DFT results

Calculations on triclinic Cu2Ti3O7 in P-1, triclinic with r2SCANh yield a heat of formation of -2.63 eV per atom. With DFT-r2SCAN, we obtain for the (0001) facet of akimotoite (MgSiO3) a valence band maximum below the vacuum level of 5.22 eV. Calculations on hexagonal Ta3Ge2C2 in P63/mmc, hexagonal with DFT-r2SCAN yield a density of 11.97 g/cm3, an atomization energy per atom of 7.10 eV per atom and a N(EF) of 0.374 per eV per atom. Calculations on rhombohedral TiTa4N3(0001) in R-3m, rhombohedral with DFT-r2SCAN yield a surface energy σ of 2.71 J/m^2. Measurements on AlAs (F-43m) find a cohesive energy of 3.82 eV per atom (with the zero-point energy taken out). Measurements on AlAs (phase not stated) find a density of 3760 kg/m³, or 3.76 g/cm³ (4 K). With r2SCAN+rVV10, we obtain for orthorhombic AlAs in Pbca, orthorhombic a density of 3.56 g/cm3, an energy above the convex hull of competing phases of 82 meV/atom and an atomization energy per atom of 3.93 eV per atom. With DFT-r2SCAN, we obtain for monoclinic CaLaHgAuO4 in P2/m, monoclinic a cell volume per atom of 18.3 Å^3/atom. With G0W0 with spin-orbit coupling, we obtain for rhombohedral K4HgCdTe2 in R-3m, rhombohedral a calculated Eg of 2.47 eV. Calculations on monoclinic ZnIn2S4 in P21/m, monoclinic with r2SCAN+rVV10 yield a G of 22 GPa and a modulus of elasticity of 57 GPa. With DFT-HSE06, we obtain for tetragonal KBeSb in P4/nmm, tetragonal a calculated minimum vertical gap between the valence and conduction bands of 0.60 eV. Calculations on tetragonal SrLaAlTiO6(100) in P4bm, tetragonal with DFT-r2SCAN yield a surface energy σ of 1.36 J/m^2. Calculations on rhombohedral CoZr16Br31(10-14) in R3m, rhombohedral with r2SCAN+rVV10 yield a surface energy σ of 0.36 J/m^2. With DFT-r2SCAN, we obtain for orthorhombic TlBa2Nb3O10 in Amm2, orthorhombic a heat of formation of -2.90 eV per atom.